β-Co₂As₂O₇ (space group C2/m, No. 12), 10 GPa; GGA-PBEsol (remark: without LO-TO splitting); highest optical phonon frequency at Γ: 985 cm⁻¹
MoRuIrO₆ (space group P3m1, No. 156), under biaxial strain of -1% in the (0001) plane; HSE; net magnetic moment μ: 0.21 μ_B/atom
Al₄AsSb₃ (space group R3m, No. 160); LDA; directional harmonic mean hole mass ⟨1/m_h*⟩⁻¹: 0.171 m_e
Ir₅Co₃ (space group P4/mmm, No. 123); r²SCAN; calculated bandgap: 0.00 eV
MgYCu₂ (space group Fm3̄m, No. 225); SCAN; heat of formation: -0.26 eV/atom
CdSiP2 (space group I-42d); GGA-PBEsol; softest optical mode frequency at q = 0 (negative if unstable): 63.93 cm⁻¹; orientation-averaged phonon thermal conductivity at 300 K: 12.51 W/(m K); phonon thermal conductivity κ_ph in the plane normal to c at 300 K: 12.67 W/(m K); isotopically pure lattice thermal conductivity κ_pure at 300 K, averaged over x, y and z: 12.90 W/(m K); vs experiment: thermal conductivity = 13.6 W/(m K) (295 K), thermal conductivity = 13.6 W/(m K) (chalcopyrite, single crystal)
CrB-type NbB, under biaxial strain of +1.6% in the (001) plane; SevenNet-0 (machine-learned potential); E_strained − E_unstrained: 5.791 meV/atom; direction-averaged in-plane stress σ_ip (positive for tension): 4.839 GPa
fluorite-type PtAl2 (space group Fm-3m), -3.6% uniaxial strain along [001]; HSE; average DOS within approximately ±0.2 eV of the Fermi level: 0.336 states/eV per atom; Fermi-surface average of v_F: 11.54 10⁵ m/s; E_strained − E_unstrained: 10.68 meV/atom; stress along the uniaxial loading direction (positive for tension): -5.008 GPa
LiIrO₂ (space group P3̄m1, No. 164); SevenNet-l3i5 (machine-learned potential); heat of formation: -0.95 eV/atom
CrFe₂Pd₂ (space group I4/mmm, No. 139); optB88-vdW (remark: doubtful); net magnetic moment μ: 0.67 μ_B/atom
MgSn₂S₂Se (space group Immm, No. 71); PET-OMat-S (machine-learned potential); volume: 23.7 Å^3/atom
Cd₂HgS₂Se (space group P1, No. 1); LDA (remark: doubtful: it includes the strain energy of another functional's geometry); energy of mixing ΔE_mix (reference states: Hg₃S₂Se and Cd₃S₂Se, both in space group C2): 9.763 meV/atom
MgCd₂Pd₃Zn₂ (space group Immm, No. 71); PET-MAD-S 1.6 (machine-learned potential); volume: 16.1 Å^3/atom
NbMoSi4 (space group P4/mmm); GGA-PBEsol; K_0: 200 GPa
NiCuAl (space group Imma, No. 74), in the TiCuAl lattice; GGA-PBEsol; average DOS within approximately ±0.2 eV of the Fermi level: 0.544 states/eV per atom
Ti₃Co₂Cu (space group P4/mmm, No. 123), under biaxial strain of -3% in the (001) plane; PET-OMat-S (machine-learned potential); volume: 13.4 Å^3/atom